{"formula": "SnSi5Ge6", "sg": "C2, No. 5", "case": "biaxial ε∥ = +2%, (010) plane", "xc": "GGA-PBE", "remark": "doubtful: the gap is so narrow that the bands may be inverted", "electron band mass [m0]": 0.14}
{"formula": "ordered Sn0.1Si0.9", "sg": "I-4, No. 82", "xc": "GFN1-xTB (tight binding)", "remark": "doubtful", "electron band mass [m0]": 0.41}
{"formula": "Y2O3", "sg": "R-3c", "case": "-0.75% biaxial strain in the (0001) plane", "xc": "GGA-PBE", "electron band mass [m0]": 0.49}
{"formula": "Bi2S3", "sg": "Pnma, No. 62", "case": "+1% uniaxial deformation along [010]", "xc": "PBE+D3(BJ)", "electron band mass [m0]": 0.39, "experiment": "Bi2S3 (Pnma): electron mass 0.76 m_e (polycrystal, 3.4e+19 carriers per cm³, 295 K)"}
{"formula": "LaLuAl2O6", "sg": "I-42m, No. 121", "case": "biaxial ε∥ = +1%, (001) plane", "xc": "PBE+D4", "electron band mass [m0]": 0.67}
{"formula": "Rb2O", "sg": "R-3m, No. 166", "xc": "r²SCAN", "electron band mass [m0]": 0.36}
{"formula": "Li2BiNbO6", "sg": "R3, No. 146", "case": "uniaxially strained by +1.5% along [0001], zero transverse strain", "xc": "GLLB-SC", "electron band mass [m0]": 0.71}
{"formula": "AlN", "case": "+1% uniaxial deformation along [0001]", "xc": "PBE+D2", "electron band mass [m0]": 0.29}